First-principles data

| crystal | symmetry | method | volume [A^3/atom] | measured |
|---|---|---|---|---|
| monoclinic barium iridium phosphide BaIr$_2$P$_2$ | C2/c | DFT (r2SCAN) | 20.0 | BaIr2P2 (I4/mmm): volume = 19.58 Å³/atom (diffraction) |
| trigonal cesium lithium cerium bromide Cs$_3$Li$_2$CeBr$_8$ | P$\bar{3}$m1 | r2SCAN+U | 39.1 | - |
| cubic nickel digermanide (NiGe$_2$) | Fm$\bar{3}$m | DFT (r2SCAN) | 15.3 | - |
| monoclinic Al$_2$Fe$_3$O$_{12}$Si$_3$ | Cc | r2SCAN+U | 9.6 | Al2Fe3O12Si3 (Ia-3d): volume = 9.54 Å³/atom (100 K, diffraction) |
| monoclinic Am$_2$AtO$_2$ | C2/m | DFT (r2SCAN) | 23.4 | - |
| tetragonal Co-Rh-Pt compound CoRh$_2$Pt | P4/mmm | DFT (r2SCAN) | 13.7 | - |
| monoclinic O$_6$Rb | C2/c | DFT (r2SCAN) | 15.3 | - |
| orthorhombic rubidium sodium indium oxide Rb$_2$Na$_3$InO$_4$ | Pnnm | DFT (r2SCAN) | 17.4 | - |
| LaSnS | P4/nmm | r2SCAN+rVV10 | 26.5 | - |
| tetragonal strontium palladium aluminum oxide Sr$_2$PdAlO$_6$ | I4/m | DFT (r2SCAN) | 11.5 | - |
| trigonal rubidium thulium tin bromide RbTmSnBr$_6$ | P312 | r2SCAN+rVV10 | 37.6 | - |
| monoclinic Zr-Rh-Cu compound Zr$_2$RhCu | P2$_1$/m | DFT (r2SCAN) | 17.9 | - |